Calculations on IrTe2 (space group C2/m) with PET-OMat-S (machine-learned potential) yield an average volume per atom of 24.7 A^3/atom. In the lab, IrTe2 (C2) shows a volume of 23.77 Å³/atom (100 K, diffraction).
Calculations on SnBiSbTe4 (space group R3m) with PBE+rVV10L (remark: doubtful: the gap is so narrow that the bands may be inverted) yield a harmonic average of the effective mass of holes over crystal directions of 0.075 m0.
Calculations on ordered Al0.5In0.5GaCuO4 (space group Pm, monoclinic) with DFT-r2SCAN (remark: doubtful: it includes the strain energy of another functional's geometry) yield a heat of formation of -1.77 eV atom⁻¹.
With BLYP, we obtain for a neutral In-on-Mn antisite in LiMn2InTe4 (space group I-42m) (32-atom cell) (remark: doubtful: the moment doesn't fit the electron count, so bands are partly filled on this k-mesh) a net spin magnetic moment per cell of 4.246 Bohr magnetons and a largest on-site spin moment of 4.055 Bohr magnetons.
With DFT-PBE, we obtain for a (001)-oriented Pb3SeTe2 surface (space group Immm, orthorhombic) (slab thickness = 13.4 Å) (remark: doubtful: it includes the strain energy of another functional's geometry) an E_surf of 0.29 J m-2.
Calculations on TaTi3Si4 (space group Pmmm, orthorhombic) with DFT-PBE yield a density of states N(E) averaged over approximately E_F ± 0.4 eV of 0.576 states/eV per atom.
Calculations on the (101) surface of C16 Zr2Ni (space group I4/mcm) (6.0 Å film) with DFT (LDA) (remark: doubtful: it includes the strain energy of another functional's geometry) yield an E_surf of 2.09 J m-2.
With PET-MAD-S 1.6 (machine-learned potential), we obtain for Ge2Sb2SeSTe3 (space group Cm) a heat of formation of -0.08 eV atom⁻¹.
With DFT-PBEsol, we obtain for a neutral vacancy on the niobium sublattice in rhombohedral lithium metaniobate (space group R3c, rhombohedral) (supercell of 40 atoms) a net spin magnetic moment per cell of 5 Bohr magnetons and a largest on-site spin moment of 0.818 Bohr magnetons.
With DFT-PBEsol, we obtain for a (100)-oriented BaCdPF surface (space group P4/nmm, tetragonal) (slab thickness = 10.9 Å) (remark: doubtful: it includes the strain energy of another functional's geometry) an E_surf of 0.70 J m-2.
Calculations on ordered TlBr0.25Cl0.75 (space group Pm-3m, cubic) with MACE-MPA-0 (machine-learned potential) yield a heat of formation of -1.09 eV atom⁻¹.
With DFT (LDA), we obtain for germanium replacing phosphorus in BaPS3 (space group P2_1/c, monoclinic) (doped with 25% germanium) a calculated largest gap near E_F of 2.575 eV and a calculated energy of the lowest unoccupied state relative to the highest occupied state of 0.000 eV. When undoped BaPS3 (P21/c) is measured, the band gap is 4.3 eV (powder, 295 K, UV-vis diffuse reflectance).
Calculations on the (0001) surface of FeRu3 (space group P63/mmc) (4.2 Å film) with RPBE (remark: doubtful) yield a density of states N(E) averaged over approximately E_F ± 0.2 eV of 1.555 states/eV per atom.
With DFT-PBE, we obtain for a neutral vacancy on the zirconium sublattice (8-fold site) in Zr3GeO8 (space group I-42m, tetragonal) (supercell of 24 atoms) a mean outward relaxation of the nearest neighbours around the defect of 0.180 Å and a greatest distance moved by any host atom of 0.283 Å.
Calculations on a freestanding sheet of molybdenum(IV) selenide (MoSe2) with DFT-r2SCAN yield an electron affinity of 4.04 eV.
Calculations on a freestanding sheet of orthorhombic germanium(II) sulfide (space group Pnma, orthorhombic) (5-layer slab) with HSE03 yield a calculated bandgap of 1.66 eV. As measured, GeS (Pnma) has a band gap of 1.6 eV (nanostructure, 60 layers, absorption edge).
With DFT-PBE, we obtain for a (111)-oriented fcc aluminium surface (slab thickness = 11.6 Å) a work function Φ of 3.90 eV. As measured, it has a work function of 4.25 eV (fcc, (111) face).
Calculations on ordered Ta0.5Nb0.5 (space group Cmmm, orthorhombic) with DFT-PBEsol yield an average volume per atom of 17.6 A^3/atom.
Calculations on tin replacing antimony (site 2 of 3) in a sheet of BiSb3S3Te3 (1 in every 6 substituted) with DFT (LDA) (remark: doubtful: it includes the strain energy of another functional's geometry) yield a substitutional energy of 0.08 eV.
With EAM (force field), we obtain for NiCu2Al4 (space group R3m, rhombohedral) a lowest ω_opt(Γ) (< 0 if imaginary) of 52.36 1/cm.
Calculations on a freestanding sheet of CdCl2-type nickel dichloride (space group R-3m, rhombohedral) (2-layer slab) with PBE+D3(BJ) yield an electron affinity of 5.43 eV.
Calculations on a (100) slab of zirconium oxide (ZrO2) (space group C2/m, monoclinic) (slab thickness = 6.3 Å) with revPBE yield an electron affinity of 2.96 eV. Experiment gives ZrO2 (phase not stated) an electron affinity of 2.07 eV.
With AM05, we obtain for C (space group Fd-3m) a bulk modulus of 452 GPa. In the lab, it shows a bulk modulus of 443 GPa (diamond).
Calculations on Hf2ZrS3Se3 (space group P3m1, trigonal) with PET-OMat-S+D3(BJ) (machine-learned potential) yield an elastic tensor component C44 of 15.14 GPa and a Hill-averaged Poisson ratio of 0.223.